First-principles data

r²SCAN gives Ge1 Nb2 Pd8 (Immm) a V/N of 15.7 Å³ per atom.

r²SCAN gives Np1 O8 Pb1 Sc2 (Cmmm) a V/N of 13.1 Å³ per atom.

r²SCAN predicts that Co1 Ir1 Rb1 S3 (P21/m) has a V/N of 21.3 Å³ per atom.

r²SCAN gives Ga1 Mg2 P2 Rh5 (P4/mbm) a V/N of 14.4 Å³ per atom.

r2SCAN+U gives Li1 Ni1 O4 Sn1 (Imma) a V/N of 11.0 Å³ per atom.

r2SCAN+rVV10 predicts that C21H21NO (P1) has a V/N of 8.8 Å³ per atom. In the lab, it shows a volume of 9.64 Å³/atom (293 K, diffraction).

r²SCAN predicts that Mg1 O6 Sr2 Ta1 (Fm-3m) has a V/N of 12.8 Å³ per atom.

r²SCAN predicts that C1 Hf3 N1 Sn1 (P-3m1) has a V/N of 15.2 Å³ per atom.

r2SCAN+rVV10 predicts that Bi1 Li1 Yb1 (Pnma) has a V/N of 24.7 Å³ per atom.

r²SCAN gives Mn2GeS4 (Fd-3m) a V/N of 19.4 Å³ per atom. Measurements on Mn2GeS4 (Pnma) find a volume of 20.55 Å³/atom (diffraction).

r2SCAN+U gives Co1 O6 Ru1 Yb2 (P-1) a V/N of 11.5 Å³ per atom.

r²SCAN gives YPdSi3 (P2/m) a V/N of 17.8 Å³ per atom.

r²SCAN gives La2 Mg16 Ru1 (R3m) a V/N of 24.1 Å³ per atom.

r²SCAN gives Ca1 F8 Na2 Th1 (I-4m2) a V/N of 13.9 Å³ per atom.

r2SCAN+U gives NaFeTiO4 (Pmc21) a V/N of 10.4 Å³ per atom.

r²SCAN predicts that Ti4PtBi2 (I4/mcm) has a V/N of 20.6 Å³ per atom.

r²SCAN predicts that Ag6 F12 Ta1 (R-3) has a V/N of 15.9 Å³ per atom.

r2SCAN+rVV10 predicts that NaAuNpSe3 (Cmcm) has a V/N of 24.6 Å³ per atom.

r²SCAN gives BaLa8Ir4 (C2/m) a V/N of 36.0 Å³ per atom.

r²SCAN gives Cs1 F6 Pd1 (R-3m) a V/N of 18.0 Å³ per atom.

r2SCAN+rVV10 predicts that CsK2SbS4 (I-42m) has a V/N of 34.4 Å³ per atom.

r²SCAN predicts that Au2 Ga2 Mg1 Zr1 (P-6m2) has a V/N of 18.1 Å³ per atom.

r²SCAN gives Y3CuGa3 (C2/m) a V/N of 21.7 Å³ per atom.

r²SCAN predicts that Ni9 Ti2 Y1 (P4/mmm) has a V/N of 12.2 Å³ per atom.